Computed values

DFT-PBEsol gives Ba3La4O9 (R32, No. 155) (remark: without LO-TO splitting) a highest Γ-point phonon frequency of 588 cm-1.

CHGNet 0.3.0 (machine-learned potential) gives Ta2O5 (Cmmm) an atomic volume of 14 Å³/atom. Experiment gives Ta2O5 (Pmmm) a volume of 12.73 Å³/atom (diffraction).

DFT-r2SCAN gives InAl2P3 (Imm2) (+1.2% biaxial strain in the (001) plane) an atomic volume of 22 Å³/atom.

SCAN gives PtSi (P4/nmm, No. 129) (remark: doubtful: it includes the strain energy of another functional's geometry) a formation energy from the elements of -0.8 eV per atom. Experiment gives PtSi (Pnma) a formation enthalpy of -120 kJ/mol (298.15 K).

HSE06+BSE gives wolframite-type MgMoO4 (P2/c) (-2.4% biaxial strain in the (001) plane) a binding energy E_bind of the lowest momentum-direct exciton of 0.762 eV, an E_X (lowest bright state) of 3.343 eV and an index of refraction n at a wavelength of 589 nm accounting for electron-hole attraction of 2.398. As measured, unstrained MgMoO4 (C2/m) has a refractive index of 1.84 (powder, at 589 nm, greatest principal value, grain immersion in white light).

GW (G₀W₀@HSE06) gives Ga3BP4 (R3m, No. 160) a theoretical direct gap E_g,dir of 1.837 eV.

DFT-PBEsol gives GaB2Sb3 (P3m1, No. 156) (remark: without LO-TO splitting) a highest Γ-point phonon frequency of 572 cm-1.

DFT-PBEsol predicts that K2ThSnS4 (P2/m) (on the lattice of Tl2ThSnS4) has a wavenumber of the lowest-lying optical phonon at the Brillouin zone centre (negative if imaginary) of 54.86 cm-1, a one-third of the trace of the high-frequency dielectric tensor of 6.103 and a directionally averaged long-wavelength refractive index of 2.470.

vdW-DF2 predicts that Pt8Cu2ZnHg (I4/mmm) has a theoretical band gap of 0.0 eV.

r²SCAN+D3(BJ) gives PbCl4 (C2/c, No. 15) (under an applied pressure of 1.5 GPa) (remark: without LO-TO splitting) a highest Γ-point phonon frequency of 343 cm-1.

DFT-r2SCAN predicts that Si5C (P3m1, No. 156) (-0.8% isotropic strain within the (0001) plane) (remark: without LO-TO splitting) has a highest Γ-point phonon frequency of 736 cm-1.

DFT-HSE06 predicts that HfPt6Si4 (P-6m2, No. 187) has a wavenumber of the lowest-lying optical phonon at the Brillouin zone centre (negative if imaginary) of 23.61 cm-1.

PBEsol+SOC predicts that BaRhCoP2 (I-4m2, No. 119) has an average DOS within approximately ±0.2 eV of the Fermi level of 0.845 states/eV per atom.

r²SCAN+D3(BJ) gives CaFCl (R-3m) an atomic volume of 20 Å³/atom. When CaFCl (P4/nmm) is measured, the volume is 17.23 Å³/atom (diffraction).

DFT-PBEsol gives Ga2AlBP4 (R3m, No. 160) (-0.75% isotropic strain within the (11-20) plane) (remark: doubtful) a one-third of the trace of the high-frequency dielectric tensor of 10.15 and a directionally averaged long-wavelength refractive index of 3.186.

DFT (LDA) predicts that TiS (I4_1md, No. 109) has an atomic volume of 14 Å³/atom. In the lab, TiS (R-3m) shows a volume of 14.86 Å³/atom (diffraction).